Crystal  Space group  Case  expt.  Theory  Remark  Result
CuAs3O8  #12  -  -  LDA  doubtful: the gap is so narrow that the bands may be crossed or inverted  calculated smallest direct gap 0.190 eV
2H delafossite YCuO2  -  at 5 GPa  -  AM05  -  volume 14.6 Å³ per atom
MgHgZn3Te5  R3m  -  -  GGA-PBEsol  -  volume 30.2 Å³ per atom
In6P3Sb2As  C2/m  -  -  HISS+SOC  -  calculated band gap 0.00 eV
delafossite ScCuO2  #166  (11-20) plane strained biaxially by +1.5%  unstrained ScCuO2 (3-layer polytype, R-3m): optical gap = 3.88 eV (powder, UV-vis absorption spectra)  r²SCAN0  -  calculated smallest direct gap 4.710 eV; energy relative to the unstrained cell 6.246 meV/atom; mean in-plane stress, positive in tension 5.200 GPa
Cs2Li3I5  C2/m  at 4 GPa  -  optB88-vdW  -  calculated smallest direct gap 4.093 eV
Hg3Zn2Se5  #160  -  -  Stillinger-Weber (force field)  -  elastic constant C44 17.63 GPa; Poisson's ratio (Hill average) 0.332; longitudinal speed of sound in a polycrystal 3.463 km/s; transverse speed of sound in a polycrystal 1.738 km/s; elastic Debye temperature 196.4 K
YRh  #11  -  YRh (Pm-3m): volume = 19.77 Å³/atom (diffraction)  GGA-PBEsol  -  volume 20.4 Å³ per atom
HgZnSTe  #24  -  -  LDA  doubtful: the gap is so narrow that the bands may be inverted  hole mass (harmonic mean over directions) 0.083 m_e
Mg3Pd4In2  #164  lattice fixed to that of Mg3Pd4Al2  -  r²SCAN  -  mean distance to the nearest neighbour 2.663 Å; mean distance from the In site to its 7 nearest neighbours 2.702 Å
Sn5S2Se3  #71  -  -  HSE  -  formation energy -0.37 eV per atom
LaPdGeP  #129  -  -  AM05  -  density of states within about 0.2 eV of the Fermi level 0.490 states/eV per atom